Calculations on NH4Cl (space group P-43m) with AM05 yield a calculated least direct gap of 5.08 eV.
With r2SCAN0, we obtain for Na2Zn3(SeO3)4 (space group C2/c) (geometry: r2SCAN) a calculated least direct gap of 6.24 eV.
With r2SCANh, we obtain for paratellurite (TeO2) a calculated least direct gap of 4.22 eV. In the lab, it shows a smallest direct gap of 3.79 eV (alpha-TeO2 (paratellurite), powder, diffuse reflectance spectroscopy).
Calculations on cadmium ferrite (CdFe2O4) with r2SCAN+D3 yield a calculated least direct gap of 1.52 eV. Measurements on CdFe2O4 (alloy, Fd-3m) find a smallest direct gap of 2.1 eV (film, 130 nm, optical absorption).